Benchmark for 2H-MoSe2

### Lattice constant c
| source | value | notes |
|---|---|---|
| expt. | 12.921 Å | 2H, XRD |
| r²SCAN | 13.64 Å | calculated |
| PBE0 | 14.58 Å | calculated |
| vdW-DF3-opt2 | 12.97 Å | calculated |
| LDA | 12.74 Å | calculated |
| r²SCAN0 | 13.68 Å | calculated |
| r²SCAN+D3 | 13.01 Å | calculated |
| HSE06+D3 | 12.49 Å | calculated |
| rev-vdW-DF2 | 13.03 Å | calculated |
| revTPSS | 13.46 Å | calculated |
| r²SCAN+D4 | 13.12 Å | calculated |
| PBEsol | 13.12 Å | calculated |
| PBE | 15.13 Å | calculated |
| HSE06 | 14.6 Å | calculated |
| revPBE+D3 | 12.4 Å | calculated |

### Electronic dielectric constant
| source | value | notes |
|---|---|---|
| expt. | 17.1 | 2H, in the basal plane, infrared reflectivity |
| r²SCAN, on the r²SCAN+rVV10 structure | 12.9 | calculated |
| HSE06 | 12.5 | calculated |
| r²SCAN+rVV10 shifted to the HSE06 gap | 12.8 | calculated |
| r²SCAN+rVV10 with independent particles and HSE06's gap, on the r²SCAN+rVV10 structure | 13 | calculated |
| HSE06, on the structure from r²SCAN+rVV10 | 12.46 | calculated |
| LDA | 14.1 | calculated |
| PBE | 11 | calculated |
| r²SCAN | 12.89 | calculated |
| PBE0 | 10.5 | calculated |
| PBEsol | 13.4 | calculated |
| PBE+D3 | 14.3 | calculated |
| revPBE+D3 | 15.1 | calculated |
| HSEsol | 11.9 | calculated |
| r²SCAN+D3 | 13 | calculated |

### C33
| source | value | notes |
|---|---|---|
| expt. | 54.9 GPa | femtosecond pump-probe |
| rev-vdW-DF2 | 48.6 GPa | calculated |
| vdW-DF2 | 36.1 GPa | calculated |
| rVV10 | 53.8 GPa | calculated |
| MS2 | 11.8 GPa | calculated |
| PBE | 1.7 GPa | calculated |
| PBEsol | 28.4 GPa | calculated |
| LDA | 52.4 GPa | calculated |
| r²SCAN | 20.5 GPa | calculated |
| r²SCAN+rVV10 | 48 GPa | calculated |
| OFR2 | 28.1 GPa | calculated |
| PBE+D3 | 64.4 GPa | calculated |
| r²SCANh | 20.2 GPa | calculated |
| PBE0 | 3.3 GPa | calculated |
| LAK | 31 GPa | calculated |

### Thermal expansion at 300 K
| source | value | notes |
|---|---|---|
| expt. | 7.2 10⁻⁶/K | in the basal plane, 293 to 1073 K, X-ray diffraction |
| r²SCAN+rVV10 | 7.1 10⁻⁶/K | calculated |

### Direct gap
| source | value | notes |
|---|---|---|
| expt. | 1.57 eV | smallest direct gap, 300 K, A exciton transition energy, exciton binding not added |
| expt. | 1.55 eV | smallest direct gap, single crystal, 300 K, A exciton transition energy, exciton binding not added, piezoreflectance |
| PBE+D3 | 1.46 eV | calculated |
| GW (G₀W₀@r²SCAN) | 1.76 eV | calculated |
| vdW-DF3-opt2 | 1.43 eV | calculated |
| MS2 | 1.49 eV | calculated |
| r²SCAN+D3 | 1.50 eV | calculated |
| HSEsol | 2.00 eV | calculated |
| r²SCAN | 1.47 eV | calculated |
| QSGW with the vertex | 1.70 eV | calculated |
| LDA | 1.42 eV | calculated |
| PBE | 1.42 eV | calculated |
| HSE06 | 1.82 eV | calculated |
| r²SCAN0 | 2.59 eV | calculated |
| PBE0 | 2.56 eV | calculated |
| rev-vdW-DF2 | 1.42 eV | calculated |

### C66
| source | value | notes |
|---|---|---|
| expt. | 71 GPa | single crystal, micro-Brillouin light scattering |
| vdW-DF3-opt2 | 68.5 GPa | calculated |
| LDA | 75.5 GPa | calculated |
| r²SCANh | 68.1 GPa | calculated |
| PBE0 | 67.2 GPa | calculated |
| LAK | 60 GPa | calculated |
| r²SCAN+D3 | 70.3 GPa | calculated |
| vdW-DF-cx | 71.2 GPa | calculated |
| revTPSS | 70.9 GPa | calculated |
| PBE+D3 | 72.3 GPa | calculated |
| PBEsol | 70.9 GPa | calculated |
| PBE | 55.7 GPa | calculated |
| r²SCAN | 64.8 GPa | calculated |
| optB88-vdW | 62.6 GPa | calculated |
| BEEF-vdW | 58.3 GPa | calculated |